DFT results

When a two-dimensional (2D) nanosheet of Hg3B2O6 in R-3c (2 layers) is calculated with HSE06@PBE, the ionization potential is 7.91 eV.
We ran PBE+D3(BJ) on Sb4Se3S3 in Cm and found that its formation energy is -0.30 eV/atom.
When Pd2Ni3 in C2/m is calculated with EAM (force field), the volume is 12.7 Å³/atom.
When a (110) slab of cubic aluminum antimonide (15.2 Å film) is calculated with WC, the electron affinity is 4.39 eV. In experiments on it, the electron affinity is 3.6 eV ((110) face, photoelectric threshold minus the band gap).
When a (100) slab of MgZnTe2 in Pmn21 (6.7 Å film) is calculated with GGA-PBE, the surface energy is 0.25 J/m2.
When a neutral C vacancy in rhombohedral graphite (C) in R-3m (under -0.75% of biaxial strain in the (0001) plane, 32-atom cell, from the pure elements) is calculated with vdW-DF-cx (remark: doubtful: it includes the strain energy of another functional's geometry), the formation energy is 7.85 eV. Experimentally, C (graphite, P63/mmc) has a vacancy formation energy of 7 eV (for C).
We ran rev-vdW-DF2 on a sheet of VOCl in Pmmn (1 layer) and found that its mean distance to the nearest neighbour is 2.083 Å, its height between the outermost atoms is 5.169 Å, its lattice constant a is 3.321 Å and its lattice constant b is 3.746 Å.
We ran GGA-PBEsol on a neutral missing nitrogen atom (v_N) (site 2 of 4) in Ge2SiN4 in Cc (28-atom cell) (remark: doubtful: the moment doesn't fit the electron count, so bands are partly filled on this k-mesh) and found that its net spin moment of the cell is 0.899 μB and its largest spin moment on one atom is 0.077 μB.
We ran GGA-PBE on a (101) slab of cobalt distannide in I4/mcm (10.4 Å film) and found that its mean distance to the nearest neighbour is 2.638 Å, its distance between the film's outermost nuclei is 9.032 Å and its shortest distance between two atoms is 2.554 Å.
We ran GGA-PBEsol on a (110) slab of scandium tantalate in I41md (4.8 Å film) and found that its electron affinity is 3.64 eV.
When Cd3SSe2 in P3m1 is calculated with GGA-PBEsol, the calculated widest gap near the Fermi level is 0.562 eV and the calculated gap between filled and empty levels is 0.562 eV.
When a (010) slab of AlTaN2O in Cc (12.2 Å film) is calculated with r2SCAN meta-GGA (remark: doubtful: it includes the strain energy of another functional's geometry), the surface energy is 1.71 J/m2.
We ran GGA-PBEsol on a neutral missing calcium atom (v_Ca) in Ca2SnGe2 in P4/mbm (30-atom cell, from the pure elements) and found that its formation energy is 2.97 eV.
We ran GGA-PBEsol on a neutral aluminum-on-lithium antisite (Al_Li) in LiRhAl2 in I4/mmm (under +2% of biaxial strain in the (001) plane, 32-atom cell) and found that its density of states within about 0.4 eV of the Fermi level is 0.352 states/eV per atom.
When a neutral missing oxygen atom (v_O) in rutile-type zirconium dioxide (24-atom cell) is calculated with HSE06@PBE, the calculated widest gap near the Fermi level is 3.654 eV and the calculated gap between filled and empty levels is 1.584 eV. In the lab, undoped ZrO2 (P21/c) shows a band gap of 5.5 eV.
We ran rev-vdW-DF2 on TaWMo2S8 in P3m1 and found that its formation energy is -1.05 eV/atom.